At the PBEsol level, As₂GaIn₂Sb (I4̄m2) shows an elastic stiffness c44 of 32.77 GPa, a Poisson's ratio from the Hill-averaged bulk and shear moduli of 0.290, a Vickers hardness H_V from an empirical formula of 3.922 GPa, a longitudinal sound speed in the polycrystalline material of 3.968 km/s, an aggregate shear-wave velocity V_S of 2.156 km/s and a Debye temperature derived from elastic moduli of 235.1 K.
According to r2SCAN, Au has a density of states N(E) averaged over approximately E_F ± 0.2 eV of 0.270 states/eV per atom, a Fermi velocity averaged over the Fermi surface of 14.26 10⁵ m/s, an arithmetic mean of the Voigt and Reuss shear moduli of 18.39 GPa, a VRH Young's modulus of 53.07 GPa, an elastic stiffness c11 of 168.9 GPa and an elastic stiffness c12 of 147.2 GPa. When it is measured, the shear modulus is 27 GPa, the Young's modulus is 79 GPa (annealed), the C11 is 190 GPa (fcc, 298 K) and the C12 is 159 GPa (fcc).
At the r2SCAN level, NbB2 (P6/mmm) (on the lattice of MoB2) shows a density of states N(E) averaged over approximately E_F ± 0.2 eV of 0.310 states/eV per atom and a Fermi velocity averaged over the Fermi surface of 9.047 10⁵ m/s.
At the PBEsol level, Na4I3Cl (Pm-3m) shows a formation energy per atom of -1.49 eV/atom.
At the PBE level, the Ti-W compound TiW₇ (Im3̄m) (remark: doubtful) shows a density of states N(E) averaged over approximately E_F ± 0.2 eV of 0.400 states/eV per atom.
At the PBEsol level, TiNbRu2 (P4/mmm) shows a formation energy per atom of -0.48 eV/atom.
According to PBE, Ir3Rh (Pm-3m) has a density of states N(E) averaged over approximately E_F ± 0.4 eV of 1.093 states/eV per atom and a mixing energy relative to Ir and Rh in the Fm3̄m structure of -0.483 meV/atom.
At the B3LYP level, zincblende Si₀.₅Ge₀.₅ (-1.6% biaxial strain in the (001) plane) shows a calculated minimum direct band gap of 3.170 eV.
At the r2SCAN level, titanium molybdenum silicide (TiMoSi) (P3m1) shows an elastic stiffness c44 of 56.07 GPa, a ħω_p (directional average) of 3.752 eV, a free-carrier plasma energy in the ab plane of 3.907 eV, a c-axis Drude plasma frequency of 3.423 eV, an orientation-averaged ρλ product of 16.00 10⁻¹⁶ Ω m² and a bulk resistivity × MFP, basal plane of 13.51 10⁻¹⁶ Ω m².
According to PBE, the Ti-Mo-Co compound TiMoCo₆ (P6̄m2) has a volume of 11.4 Å3/atom.
At the PBE level, L12 Ir₃Zr (Pm3̄m) shows a volume of 15.7 Å3/atom. In experiments on Ir3Zr (Pm-3m), the volume is 15.29 Å³/atom (diffraction).
At the PBEsol level, D022 Al₃Ti shows a volume of 15.6 Å3/atom.